At the PET-OMAD-S+D3(BJ) (machine-learned potential) level, PbCdSSe (P6̄m2) (pressurized to 1.5 GPa) shows a volume of 28 Å³/atom.
According to r²SCAN, 10H-SiC (P3m1) (pressurized to 5 GPa) has a volume of 10 Å³/atom. In the lab, SiC (P3m1) at ambient pressure shows a volume of 10.34 Å³/atom (diffraction).
According to PBE+D3(BJ), Nb2W2Se5Te3 (Pm) has a volume of 22 Å³/atom.
At the PBEsol level, beta1-Cu₃Al (Fm3̄m) shows a volume of 12 Å³/atom.
According to PBE, Ba₃Hf₃Al₂C₂ (P4̄m2) has a volume of 25 Å³/atom.
At the PBEsol level, ordered W₀.₅Mo₀.₅ (Cmmm) (+0.8% equibiaxial strain in (100)) shows a volume of 16 Å³/atom.
At the PBE level, Be₂NiAgAl₂ (Pm) (pressurized to 12 GPa) shows a volume of 12 Å³/atom.
At the PBE level, LiLaRu2O6 (P4/mmm) shows a volume of 12 Å³/atom.
At the r²SCAN level, Ba₂YPaO₆ (Fm3̄m) (pressurized to 2.5 GPa) shows a volume of 17 Å³/atom.
According to rev-vdW-DF2, InGaSe2 (P63mc) (-0.5% biaxial strain in the (0001) plane) has a volume of 27 Å³/atom.
According to rev-vdW-DF2, ordered GeS₀.₁₂₅Se₀.₈₇₅ (Pm) (-1.2% equibiaxial strain in (001)) has a volume of 23 Å³/atom.
According to r2SCAN+D4, CaH2O2 (P-3m1) has a volume of 11 Å³/atom. In experiments on it, the volume is 10.97 Å³/atom (298 K, diffraction).
At the MACE-MPA-0 (machine-learned potential) level, Ca₂Zn₅O₇ (R3m) shows a volume of 14 Å³/atom.
According to PBEsol, ordered W₀.₇₅Mo₀.₂₅O₃ (P4) (+1% equibiaxial strain in (001)) has a volume of 14 Å³/atom.
At the MACE-MPA-0+D3(BJ) (machine-learned potential) level, CsInO₂ (P6₃/mmc) shows a volume of 17 Å³/atom.
According to PBE, Ru₂Ir (P3̄m1) has a volume of 14 Å³/atom.
According to PBEsol, ordered Sc₀.₅In₀.₅N (P4/mmm) has a volume of 12 Å³/atom.
At the WC level, SnS₂ (I4̄2d) (remark: doubtful: it relaxed to a cell whose proportions differ from the given one's by over 8%) shows a volume of 27 Å³/atom.
According to LDA, wurtzite ZnO (P63mc) has a volume of 11 Å³/atom. As measured, ZnO (P63mc) has a volume of 11.90 Å³/atom (293 K, diffraction).
According to PET-OMat-S (machine-learned potential), Sr₂ZrSnO₆ (P4/mmm) (pressurized to 6 GPa) has a volume of 14 Å³/atom.
At the LDA level, BaTiO₃ (Amm2) shows a volume of 12 Å³/atom. When BaTiO3 (Amm2) is measured, the volume is 12.87 Å³/atom (diffraction).
According to PBE, Pb₂ZrTiO₆ (P4mm) (+0.75% strain applied along the [110] axis) has a volume of 14 Å³/atom.
At the PBEsol level, ZrTi₂O₆ (C2) shows a volume of 21 Å³/atom.
At the PBEsol level, Rb₂AgInCl₆ double perovskite (Fm3̄m) (-1% equibiaxial strain in (001)) shows a volume of 27 Å³/atom.